Calculated properties

Task: estimate the r2SCAN+SOC result for ZrC2 (P6/mmm).
Answer: theoretical bandgap energy 0.0 eV

Task: estimate the MS2 result for KCl.
Answer: theoretical bandgap energy 5.8 eV
Measurements on it find a band gap of 8.7 eV (rock salt, mostly low-temperature values).

Q: What does GW (G₀W₀@PBE) give for Rb2NaRhF6 (Fm-3m) (on the lattice of K2NaRhF6)?
A: The theoretical bandgap energy is 5.7 eV.

Q: What does DFT (PBEsol) give for VWSi (F-43m)?
A: The theoretical bandgap energy is 0.0 eV.

Task: estimate the DFT (r2SCAN) result for ordered Sc0.25Ga0.25Al0.5N (P-42m) ((001) plane strained biaxially by +2.4%).
Answer: theoretical bandgap energy 3.4 eV

Task: estimate the DFT (PBE) result for MgZnSe2 (P3m1) (-1% biaxial strain in the (0001) plane).
Answer: theoretical bandgap energy 1.7 eV

Q: What does optB88-vdW give for AgCuRu (P3m1)?
A: The theoretical bandgap energy is 0.0 eV.

Q: What does HSE06@PBE give for K3P (Fm-3m)?
A: The theoretical bandgap energy is 1.6 eV.

Q: What does DFT (PBE) give for Cs2RbI3 (P-3m1)?
A: The theoretical bandgap energy is 3.5 eV.

Q: What does rVV10 give for PdSiGe (I-4m2) (fixed PdPtGe cell)?
A: The theoretical bandgap energy is 0.0 eV.

Task: estimate the DFT (LDA) result for K2NaRhF6 (Fm-3m).
Answer: theoretical bandgap energy 1.9 eV

Q: What does DFT (PBEsol) give for YNi2B2C (I4/mmm)?
A: The theoretical bandgap energy is 0.0 eV.
As measured, it has a band gap of 0 eV (a metal, no gap).

Q: What does SCAN give for YAg2In (Fm-3m)?
A: The theoretical bandgap energy is 0.0 eV.

Task: estimate the DFT (LDA) result for Si2GeSn (P-4m2) (-1% biaxial strain in the (001) plane) (remark: doubtful: the gap is so narrow that the bands may be crossed or inverted).
Answer: theoretical bandgap energy 0.1 eV

Q: What does PBEsol0 give for ScInAlN3 (P3m1) (fixed ScInGaN3 cell)?
A: The theoretical bandgap energy is 3.6 eV.

Q: What does PBEsol+D3(BJ) give for CsAu (Pm-3m) ((001) plane strained biaxially by +0.5%)?
A: The theoretical bandgap energy is 0.6 eV.
Experimentally, unstrained CsAu (Pm-3m) has an optical gap of 2.6 eV (optical absorption).